Calculated properties

Formula; Symmetry; Theory; Formation energy [eV per atom]; experimental value
Ba₃ThSe₇; No. 44; r2SCAN; -1.92; -
BaNd₂ZnO₅; No. 140; PBE0; -2.89; -
RbSn2Br5; I4/mcm; rev-vdW-DF2; -1.09; -
pyrite FeS2; Pa-3; LAK; -0.36; formation enthalpy = -178 kJ/mol, or -0.615 eV/atom (pyrite, 298 K)
Ba₃Ta₂Se₉; No. 14; PBEsol; -1.29; -
strontium thiogallate; No. 70; PBE+D3; -1.24; -
NaMnF3; Pnma; PBE+D3; -2.53; -
C54 TiSi2; Fddd; r2SCAN; -0.52; formation enthalpy = -170 kJ/mol (give or take 0.029, by high-temperature calorimetry)
beta-ruthenium tetraphosphide; -; revTPSS; -0.43; -
yellow-phase cesium lead iodide; -; rVV10; -1.06; formation enthalpy = -538.9 kJ/mol (solution calorimetry in DMSO)
galena (lead sulfide); No. 225; HSE06, corrected for spin-orbit coupling; -0.44; formation enthalpy = -100.4 kJ/mol, or -0.5203 eV/atom (298 K)
rutile ZnF2; P42/mnm; PET-OMATPES (a learned potential that was trained on r²SCAN), at its own relaxed structure and not DFT's; -2.58; formation enthalpy = -736.4 kJ/mol, or -2.544 eV/atom (298 K)